Simulation summary

tetragonal NbCr₆Mo (P4/mmm) | mBEEF | D(E) averaged from about 0.2 eV below to about 0.2 eV above E_F 0.529 states/eV per atom
MoRu3 (Pmm2), -1% uniaxial strain along [010] | BLYP | D(E) averaged from about 0.2 eV below to about 0.2 eV above E_F 0.922 states/eV per atom | mean carrier speed at the Fermi energy 4.556 10⁵ m/s
Co4Ni3Al (P2/m) | PBEsol | density ρ 8.546 g/cm^3 | average nearest-neighbor distance 2.430 Å | cell parameter a 4.242 Å | length of lattice vector b 2.506 Å | lattice parameter c 8.178 Å | conventional unit-cell parameter β 101.3 degrees
tetragonal MoTlOF₂ (P4/mmm) | PBEsol (remark: doubtful) | E_form -1.58 eV per atom
tetragonal IrCo₂Pt₂ (P4/n) | MACE-MPA-0 (machine-learned potential) | V/N 13.7 Å³/atom
C8H6Br4 (P-1), at 4 GPa | HSE06+D3 | cell parameter a 4.000 Å | length of lattice vector b 6.973 Å | lattice parameter c 8.243 Å | density ρ 3.174 g/cm^3 | average nearest-neighbor distance 1.333 Å | shortest C–neighbor distance in the first coordination shell 1.080 Å [experiment: C8H6Br4 (P-1): a = 4.354, b = 7.367, c = 8.714 Å (single crystal, 100 K, single-crystal X-ray diffraction, on the paper's own axes)]
cubic Mn₃Sn (Fm3̄m), -1.5% uniaxial strain along [001] | rVV10 (remark: not the ground state; doubtful) | V/N 13.8 Å³/atom [experiment: unstrained Mn3Sn (P63/mmc): volume 15.77 Å³/atom (diffraction)]
tetragonal lanthanum tantalate (I4₁/a) | r2SCAN+rVV10 | calculated direct band gap 5.275 eV
orthorhombic ordered In₀.₅Al₃.₅NSb₃ (Pmm2) | PET-OMAD-S (machine-learned potential) | V/N 22.7 Å³/atom
cubic Pb₂FeBiO₆ (Fm3̄m) | optB88-vdW+SOC | D(E) averaged from about 0.2 eV below to about 0.2 eV above E_F 0.201 states/eV per atom | maximum site-projected spin moment 3.478 μB | highest atom-resolved orbital moment m_L in absolute value 0.035 μB
Se (R-3m) | r2SCAN+D3(BJ) | V/N 25.8 Å³/atom [experiment: Se (P21/c): volume 29.81 Å³/atom (299 K, diffraction)]
tetragonal Cd₂CoPtN (P4/mmm) | HSEsol | D(E) averaged from about 0.2 eV below to about 0.2 eV above E_F 0.240 states/eV per atom | shear modulus (VRH average) 35.36 GPa | E_Hill 98.24 GPa | c11 194.4 GPa | c12 79.24 GPa | c13 101.7 GPa